C4H14Cl4N2Sn (P21/c): theory against experiment

Volume. Calculations give 11.19 Å³/atom with r2SCAN+rVV10. Experiment gives 11.67 Å³/atom (202 K, diffraction).